DFT results

At the HSE06 level, K4HoAc3S8 (space group R-3m) (remark: 4f levels left out) shows a computed E_g^SOC of 3.39 eV.
According to r2SCAN, Cu4InSn (space group F-43m) has a computed E_g^SOC of 0.00 eV.
At the r2SCAN level, CaAu4Zn2Sn (space group R-3m) shows a computed E_g^SOC of 0.00 eV.
According to r²SCAN+rVV10, SnS (space group Amm2) has a computed E_g^SOC of 0.00 eV. Measurements on SnS (orthorhombic (GeS-type, Pnma)) find a band gap of 1.16 eV (single crystal, 20 K, x-polarised optical absorption).
According to r2SCAN, Nd2Zn5Pb (space group Cmcm) (remark: 4f levels left out) has a computed E_g^SOC of 0.00 eV.
According to HSE06, Sc5SbAs4 (space group I4/m) has a computed E_g^SOC of 0.00 eV.
At the r2SCAN level, Ce3Tl5 (space group Cmcm) shows a computed E_g^SOC of 0.00 eV.
At the HSE06 level, RaPtH3 (space group C2/c) shows a computed E_g^SOC of 0.00 eV.
At the HSE06 level, RhSnSb (space group P2_1/c) shows a computed E_g^SOC of 0.00 eV.
According to r²SCAN+U, Pu7SbBr12 (space group R-3) has a computed E_g^SOC of 0.00 eV.
At the r²SCAN+rVV10 level, BaAg2SiTe4 (space group I222) shows a computed E_g^SOC of 0.00 eV.
According to HSE06, SrSn3Sb4 (space group Pnma) has a computed E_g^SOC of 0.00 eV.
According to r2SCAN, UPt5 (space group F-43m) has a computed E_g^SOC of 0.00 eV. Measurements on UPt5 (F-43m) find a band gap of 0 eV (AuBe5 type, C15b, a metal, no gap).
According to r2SCAN, NbPd6Sn (space group P4/mmm) has a computed E_g^SOC of 0.00 eV.
According to r2SCAN, NbRhPt3 (space group Cmcm) has a computed E_g^SOC of 0.00 eV.
According to HSE06, Cs2TlAgBr6 (space group Fm-3m) has a computed E_g^SOC of 0.00 eV. As measured, it has a band gap of 0.95 eV.